Simulation summary

Ag2 Cs2 Hg1 Se4 Zn1 (C222)
functional: HSE03+SOC
remark: doubtful: the cell and its end members may not have kept one structure
excess enthalpy over a mechanical mixture of I-4m2 CsAgHgSe2 and I-4m2 CsAgZnSe2: -7.890 meV atom⁻¹

K2NaH3F6 (C2/m)
functional: DFT (LDA)
formation energy per atom: -2.48 eV atom⁻¹

SnGe4C (I-4m2), -0.75% biaxial strain in the (001) plane
functional: DFT-PBEsol
atomic volume: 20.3 Å^3/atom

Ti2SiGe (P2/m)
functional: DFT-HSE06
Debye temperature from elastic constants: 370.3 K

La2 Na1 Rb1 Te4 (P2/m)
functional: MACE-MPA-0 (machine-learned potential)
remark: without LO-TO splitting
highest phonon wavenumber at q = 0 (without LO–TO splitting): 142 cm⁻¹

cubic Mn2FeGa, -3% biaxial (001) strain at constant perpendicular cell length
functional: PBEsol+SOC
remark: doubtful
net spin moment: 0.26 μ_B/atom
experimental value: unstrained Mn2FeGa (tetragonal Heusler (D0_22-type), I4/mmm): saturation moment per atom = 0.1775 μB (5 K, magnetometry)

lithium niobate-type magnesium titanium trioxide
functional: rigid-ion Morse (force field)
c44: 97.93 GPa
Hill-averaged Poisson ratio: 0.274
longitudinal sound speed in the polycrystalline material: 9.265 km/s
polycrystalline shear wave velocity: 5.170 km/s
Debye temperature from elastic constants: 788.0 K
experimental value: MgTiO3 (R-3): Debye temperature = 687 K (from elastic constants, from the density and sound velocities measured by Liebermann); MgTiO3 (ilmenite structure, R-3): longitudinal speed of sound = 8.38 km/s (polycrystal), transverse speed of sound = 4.49 km/s (polycrystal)

Mg1 Rh1 Sb1 (F-43m)
functional: mBEEF
atomic volume: 19.5 Å^3/atom